Calculated properties

HfSb (P213) by HSE06 -> bulk modulus B0 120 GPa
Ti4C3Bi (R-3m) by GGA-PBEsol -> N(E) within ~0.2 eV of EF 0.699 states/eV per atom
Ba3GeS4 (P4/mmm), on the lattice of Ba3SnS4 by GGA-PBEsol -> me* 0.27 m0
ZnCo₃Y₄ (No. 25) by GGA-PBEsol -> atomic volume 20.2 A^3/atom
Cu₆Co₃TiZr₂ (No. 69), -0.8% (001) biaxial strain by r²SCAN -> calculated band gap Eg 0.00 eV
CoPd2IrGe8 (C2) by MS-PBEl -> N(E) within ~0.4 eV of EF 0.308 states/eV per atom
ScAuSn5 (P4/mmm) by HSE06 -> formation enthalpy -0.08 eV/atom
Ba₃As₂O₈ (No. 166) by GGA-PBEsol -> calculated smallest direct gap 4.334 eV
SrB6 (Pm-3m) by HSE06 (remark: doubtful) -> calculated smallest direct gap 0.479 eV; vs expt.: band gap 1.15 eV (cubic hexaboride, single crystal, ARPES)
AlGaInSb₃ (No. 6) by HSE06 -> calculated band gap Eg 0.00 eV
CCl₃F₃Ge (No. 12), uniaxial [100] strain of +2% by HSE06+D3 -> cell parameter a 12.38 Å, lattice parameter b 9.363 Å, c-axis lattice parameter 6.396 Å, density 2.223 g/cc, nearest-neighbor distance averaged over all atoms 1.713 Å, shortest F–neighbor distance in the first coordination shell 1.341 Å
SC16 GaAs, +2.4% (001) biaxial strain by PET-OMat-S (machine-learned potential) -> atomic volume 22.7 A^3/atom; vs expt.: unstrained GaAs (F-43m): volume 22.59 Å³/atom (diffraction)
Mo₂W₃ (No. 69), uniaxial [001] strain of +1.5% by MS2 -> atomic volume 15.8 A^3/atom
Ni₂N (No. 60) by HSE03 -> N(E) within ~0.4 eV of EF 0.516 states/eV per atom
TiK₂PoO₆ (No. 225) by GGA-PBEsol -> lowest optical phonon frequency at Γ (imaginary shown as negative) 62.64 cm^-1
Rh₂SrS₆ (No. 162) by r²SCAN -> formation enthalpy -0.63 eV/atom
Ti₂Ge₂Te₇ (No. 12) by PET-OMat-S (machine-learned potential) -> atomic volume 32.0 A^3/atom
CoIr₄Ru₃ (No. 38) by PBEsol+DMFT -> max. long-lived d moment (PM state) 0.382 Bohr magnetons, instantaneous d-shell moment (maximum over sites) 1.582 Bohr magnetons, quasiparticle mass enhancement 1.220
Hf4GaSe8 (F-43m), on the lattice of Hf4GaS8 by HSE06 -> N(E) within ~0.4 eV of EF 0.288 states/eV per atom
InAgSe₂ (No. 84), uniaxial [100] strain of -0.5% by GGA-PBEsol (remark: doubtful) -> hole effective mass mh* harmonically averaged over directions 0.744 m0
WNbS₂Se₂ (No. 6), -0.8% (001) biaxial strain by r2SCAN+D3(BJ) -> cell parameter a 5.687 Å, lattice parameter b 3.280 Å, c-axis lattice parameter 12.67 Å, density 7.012 g/cc, nearest-neighbor distance averaged over all atoms 2.467 Å, shortest S–neighbor distance in the first coordination shell 2.414 Å
BaMgZnBi2 (Cmc21) by MACE-MPA-0 (machine-learned potential) -> formation enthalpy -0.45 eV/atom
Ba2MnTeO6 (Fm-3m) by GGA-PBEsol -> magnetic moment per atom 0.50 μB per atom
Ta3TiCr2Pt2 (I4mm) by HSE06 -> atomic volume 15.3 A^3/atom